Computed values

rev-vdW-DF2 predicts that LuOBr [P4/nmm] has an average volume per atom of 20 Å³ per atom. As measured, it has a volume of 19.73 Å³/atom (293 K, diffraction). r²SCAN predicts that SrZn₂N₂ [P3̄m1] has a highest principal lattice thermal conductivity (LTC) at 300 K from an r2SCAN phonon BTE calculation of 8.94 W/m-K. Boltzmann equation in r2SCAN+rVV10 gives Cd₅Se₄S [Imm2] a proportion of κ_L due to wave-like phonon tunnelling at 300 K (Boltzmann equation, r2SCAN) of 3.22 %, a max-to-min anisotropy ratio of the phonon thermal conductivity at 300 K from r²SCAN BTE calculations of 1.28, a lowest principal lattice thermal conductivity at 300 K from the phonon Boltzmann equation with r2SCAN force constants of 4.12 W/m-K, an average phonon broadening relative to mode frequency at 300 K from the BTE with the r2SCAN functional of 2.36 % and an average κ_lat (r2SCAN+vdW, 300 K) of 4.79 W/m-K. r2SCAN+rVV10 gives Rb₇O₂Br₃ [I4/mmm] a ΔH_f of -1.6 eV per atom. r²SCAN gives the (001) facet of CuAl₃As₂Te₂ [P4̄m2] a γ_surf of 0.4 J m⁻². r2SCAN+U gives Bi₁₇W₃O₃₄ [P1] (remark: the magnetic order is undecided) a maximum magnetic moment on an individual atom of 0.35 μ_B, a magnetisation μ_0M of 0.01 T and an E(lowest non-FM order) − E(FM) of 0.0 meV per magnetic atom. r2SCAN+DMFT at 600 K with no U on the anions gives NiTi₂O₅ [Cmcm] a photon energy at α = 5 × 10⁴ cm⁻¹ for an insulator in DMFT of 2.9 eV, a solar-weighted absorptance of the 200-nm-thick insulator film from dynamical mean-field theory of 11 %, a DMFT absorption coefficient at 633 nm of 0.0 per μm, a reflectance at a wavelength of 633 nm from dynamical mean-field theory of 17 % and a paramagnetic band gap in the DMFT optical calculation of 2.5 eV. r2SCAN+rVV10 gives Na₃MgHP₂O₈ [P1̄] a magnetization M of 0.0 μB/atom.